Ge3SiO8 [R-3, No. 148] by PBEsol -> mean atomic volume 8.3 Å³ per atom
CuPt-ordered Ga2PAs [R3m], at 1 GPa by GFN1-xTB (tight binding) -> mean atomic volume 22.8 Å³ per atom
SnCoAg2O4 [C2/m, No. 12], ferromagnetic (110) planes stacked antiferromagnetically by PBE -> mean atomic volume 13.9 Å³ per atom
IrPt3Si4 [Cm, No. 8], [001] axis strained uniaxially by -1.5% by PBEsol -> mean atomic volume 14.6 Å³ per atom
Ag5Ge2 [R-3m, No. 166] by SCAN -> mean atomic volume 18.0 Å³ per atom
Pb3Ba [R-3m, No. 166], (0001) biaxial strain, ε = -1.5% by r2SCAN -> mean atomic volume 33.6 Å³ per atom
TaGe [F-43m, No. 216] by PBEsol+SOC -> mean atomic volume 24.3 Å³ per atom
V2S5 [P2/m, No. 10], pressurized to 1.5 GPa by PET-OMat-S (machine-learned potential) -> mean atomic volume 21.6 Å³ per atom
Ni2CoSi6 [Immm, No. 71], [010] axis strained uniaxially by +1% by r2SCAN -> mean atomic volume 12.7 Å³ per atom
Cs2GeCl3I3 [R3m, No. 160], [0001] axis strained uniaxially by +1.5% by PET-OMAD-S (machine-learned potential) -> mean atomic volume 36.8 Å³ per atom
Al6NbTi [C2/m, No. 12] by LDA -> mean atomic volume 15.2 Å³ per atom
cubic PbHfO3 [Pm-3m] by MACE-MPA-0 (machine-learned potential) -> mean atomic volume 14.4 Å³ per atom [experiment: PbHfO3 (Pbam): volume 13.97 Å³/atom (diffraction)]
GaScY2O6 [R3, No. 146] by PBEsol -> mean atomic volume 12.4 Å³ per atom
Ge3Si [P-4m2, No. 115], (100) biaxial strain, ε = -2% by GFN1-xTB (tight binding) -> mean atomic volume 23.2 Å³ per atom
Hg3MnRbF9 [P-6c2, No. 188] by PBE+U -> mean atomic volume 20.6 Å³ per atom
ScVBr6 [P-31m] by rVV10 -> mean atomic volume 29.5 Å³ per atom
BiNbLi2O6 [R3, No. 146] by PET-MAD-S 1.6+D3(BJ) (machine-learned potential) -> mean atomic volume 11.5 Å³ per atom
Co3ZrP2 [P6/mmm, No. 191] by PET-OMat-S (machine-learned potential) -> mean atomic volume 12.5 Å³ per atom
Cu6S2HCl [C2, No. 5] by PBEsol -> mean atomic volume 13.9 Å³ per atom
WTa3C4 [C2/c, No. 15] by PET-MAD-S 1.6 (machine-learned potential) -> mean atomic volume 10.9 Å³ per atom
AuSbSSe [R3m, No. 160], pressurized to 3 GPa by PBE+D3 -> mean atomic volume 26.2 Å³ per atom
Pd3Co [P4/mmm, No. 123] by PET-OMat-S (machine-learned potential) -> mean atomic volume 14.5 Å³ per atom
α-Al by LDA -> mean atomic volume 15.9 Å³ per atom [experiment: volume 16.41 Å³/atom (diffraction)]
tetragonal VPbO3, (001) biaxial strain, ε = +1.5% by r2SCAN -> mean atomic volume 13.6 Å³ per atom [experiment: unstrained VPbO3 (P4mm): volume 13.45 Å³/atom (90 K, diffraction)]
Co [Fm-3m] by TPSS -> mean atomic volume 10.6 Å³ per atom [experiment: volume 11.13 Å³/atom (291 K, diffraction)]
Ba2PbSn3O9 [P4/mmm], +2% uniaxial strain along [100] by MACE-MPA-0 (machine-learned potential) -> mean atomic volume 14.6 Å³ per atom
AlIn3P4 [P3m1, No. 156] by SevenNet-l3i5+D3(BJ) (machine-learned potential) -> mean atomic volume 24.2 Å³ per atom
β-Si3N4, (11-20) biaxial strain, ε = +1.6% by r2SCAN+D4 -> mean atomic volume 10.5 Å³ per atom [experiment: unstrained Si3N4 (P63/m): volume 10.39 Å³/atom (150 K, diffraction)]
MoWS2Se2 [P3m1, No. 156], (0001) biaxial strain, ε = -4.5% by r2SCAN+D3(BJ) -> mean atomic volume 17.8 Å³ per atom
antifluorite Mg2Ge [Fm-3m, No. 225] by LDA -> mean atomic volume 20.7 Å³ per atom
rock salt LiF, [001] axis strained uniaxially by -1% by MACE-MPA-0 (machine-learned potential) -> mean atomic volume 8.6 Å³ per atom [experiment: unstrained LiF (Fm-3m): volume 8.17 Å³/atom (diffraction)]
In4NPAs2 [Cm] by PBEsol -> mean atomic volume 23.8 Å³ per atom